Simulation summary

Calculations on AlBN2 [Pmc21] with PBEsol (remark: doubtful) yield a directionally averaged hole effective mass (harmonic mean) of 0.908 m_e. Calculations on In3Al2GaO9 [P-3m1] with PBE yield a theoretical energy band gap of 0.00 eV. Calculations on zinc blende CdSe [F-43m, no. 216] with HSE06 yield a theoretical minimum direct band gap of 1.429 eV. As measured, it has a band gap of 1.7 eV (zincblende, 300 K). With revTPSS, we obtain for Ba2LaNbO6 [P4/mmm, no. 123] (under an applied pressure of 7.5 GPa) a N(E) within ~0.2 eV of E_F of 0.183 states/eV per atom. Calculations on ScCu2GaO4 [C2/m, no. 12] (with the lattice vectors of ScCu2InO4) with LDA yield a theoretical minimum direct band gap of 1.052 eV. With PBE, we obtain for NbTa3P4 [Pm] (+1.2% uniaxial strain along [100]) a unit-cell edge length a of 6.117 Å, a lattice parameter b of 3.363 Å, a length of lattice vector c of 6.365 Å, a D_calc of 9.633 g/cc, an average nearest-neighbor distance of 2.501 Å and a shortest Nb–neighbor distance in the first coordination shell of 2.500 Å. With PBEsol, we obtain for Sr2NCl [R-3m, no. 166] a volume per atom of 22.5 Å³ per atom. Experiment gives Sr2NCl (R-3m) a volume of 22.81 Å³/atom (diffraction). With PBE+D3(BJ), we obtain for NbSnPtS6 [Cm] (-2.4% biaxial strain in the (010) plane, other dimensions held) an average nearest-neighbor distance of 2.426 Å, a shortest Nb–neighbor distance in the first coordination shell of 2.339 Å and a maximum first-shell bond length around niobium of 2.598 Å. With SevenNet-0 (machine-learned potential), we obtain for α-HAlO2 a bulk modulus of 157 GPa. Experimentally, it has a bulk modulus of 145.3 GPa (ultrasonics by Haussühl). With PBEsol, we obtain for AgCu2Cl3 [I-4m2, no. 119] a formation energy from the elements of -0.41 eV/atom. With PBE, we obtain for B1 MgSe (+2.4% isotropic strain within the (111) plane) a ΔE vs. the undeformed cell of 9.227 meV per atom and an average in-plane stress (tensile positive) of 2.858 GPa. With TPSS, we obtain for SnS2 [Fd-3m, no. 227] a theoretical energy band gap of 1.30 eV. As measured, SnS2 (hexagonal, P-3m1) has a band gap of 2.3 eV. Calculations on Rb3MnF6 [I4/mmm, no. 139] with PET-OMat-S (machine-learned potential) yield a volume per atom of 20.1 Å³ per atom. With LDA, we obtain for InGa2AlAs4 [Pm] a conduction-band effective mass of 0.02 m_e. With LDA, we obtain for hcp Re [P63/mmc, no. 194] (+3% isotropic strain within the (11-20) plane) a volume per atom of 14.8 Å³ per atom. Experimentally, unstrained Re (P63/mmc) has a volume of 14.71 Å³/atom (diffraction). Calculations on BaPbZr2O6 [P4/mmm] with PBEsol yield a formation energy from the elements of -2.97 eV/atom.